Simulation summary

compound & symmetry & system & theory & remark & result & measured \\
\hline
platinum disulfide (PtS$_2$) & P-3m1 & - & LDA & - & lowest optical phonon at the zone centre (negative if imaginary) 298.5 cm⁻¹ & - \\
lithium indium antimonide Li$_2$InSb & P4/mmm & (001) in-plane biaxial strain of +2.4% & revPBE & doubtful & mean Fermi velocity 9.140 10⁵ m/s & - \\
yttrium orthoaluminate (YAlO$_3$) & R-3c & (0001) in-plane biaxial strain of +0.75% & SevenNet-0+D3(BJ) (machine-learned potential) & - & energy relative to the unstrained cell 1.588 meV/atom; mean in-plane stress, positive in tension 3.311 GPa & - \\
tungsten disulfide (WS$_2$) & P6$_3$/mmc & (0001) in-plane biaxial strain of +2.4%, no out-of-plane cell relaxation & r2SCAN+D3(BJ)-ATM & without LO-TO splitting & highest zone-center phonon frequency 429 cm⁻¹ & unstrained WS2 (P63/mmc): highest zone-centre phonon 438.3 cm⁻¹ (powder, 300 K, infrared reflectance) \\
LiSbS$_3$ & R3c & - & r2SCAN+rVV10 & - & mean electron effective mass 0.66 electron masses & - \\
lithium carbide LiC & Immm & - & GGA-PBE & - & computed band gap 3.24 eV & - \\
lithium phosphate (Li$_3$PO$_4$) & Pnma & - & r²SCAN & - & mean electron effective mass 0.64 electron masses & - \\
tantalum vanadium oxide Ta$_3$VO$_{10}$ & Pm & using the Ta$_3$NbO$_{10}$ cell parameters & HSE06 & - & computed smallest direct gap 3.444 eV & - \\
Ga$_2$Se$_2$Te & - & sheet & r²SCAN & - & density of states within about 0.2 eV of the Fermi level 0.232 states/eV per atom & - \\
Cu$_2$HgSiO$_4$ & P-3m1 & - & HSE06 & - & computed band gap 0.00 eV & - \\
Al2PAs & P3m1 & - & HSE03 & - & computed smallest direct gap 2.444 eV & - \\
erbium vanadium carbide ErVC$_2$ & R-3m & - & SevenNet-0 (machine-learned potential) & - & shear modulus (Hill average) 84.55 GPa; Young's modulus (Hill average) 221.4 GPa; elastic constant C11 293.5 GPa; elastic constant C12 117.2 GPa; elastic constant C13 145.0 GPa; elastic constant C33 356.6 GPa & - \\
intermetallic PdNi$_9$Al$_2$ & P4/mmm & (001) in-plane biaxial strain of -3%, no out-of-plane cell relaxation & WC & - & density of states within about 0.4 eV of the Fermi level 1.100 states/eV per atom; spin polarisation near the Fermi level -27.10 %; largest spin moment on one atom 0.398 μB & - \\
calcium oxide Ca$_2$O & R-3m & using the Ca$_2$N cell parameters & vdW-DF-cx & - & density of states within about 0.2 eV of the Fermi level 0.470 states/eV per atom; mean Fermi velocity 3.059 10⁵ m/s & - \\
SnGe$_2$Si$_3$N$_8$ & Pm & - & GGA-PBE & - & mean electron effective mass 0.36 electron masses & - \\
lead hafnium titanium oxide Pb$_3$HfTi$_2$O$_9$ & Cmmm & - & r²SCAN & - & longest distance from O to its first shell of neighbours 2.083 Å & - \\
Ba$_2$ZnTeO$_6$ & Fm-3m & (001) in-plane biaxial strain of +2%, no out-of-plane cell relaxation & GGA-PBE & - & energy relative to the unstrained cell 7.601 meV/atom; mean in-plane stress, positive in tension 3.889 GPa & - \\
HfMoN & P3m1 & - & PET-OMAD-S (machine-learned potential) & - & formation energy -0.89 eV per atom & - \\
intermetallic AlCu & P-6m2 & - & LDA & - & volume 12.8 Å³ per atom & AlCu (C2/m): volume 14.03 Å³/atom (diffraction) \\
wurtzite indium nitride & - & (10-10) in-plane biaxial strain of +2% & GFN1-xTB (tight binding) & - & lowest optical phonon at the zone centre (negative if imaginary) 69.11 cm⁻¹ & - \\
tantalum niobium nitride TaNb$_4$N$_5$ & R-3m & - & PET-OMAD-S (machine-learned potential) & without LO-TO splitting & highest zone-center phonon frequency 604 cm⁻¹ & - \\
MgCrBO$_4$ & Ccc2 & - & PBE+U & - & net magnetic moment 0.00 μB per atom & - \\
InGa$_5$P$_3$As$_3$ & Cm & (001) in-plane biaxial strain of -2.25% & PBEsol+D3(BJ) & - & hole mass (harmonic mean over directions) 0.174 m_e & - \\
GeS & - & sheet & GGA-PBE & - & ionization potential 5.06 eV & - \\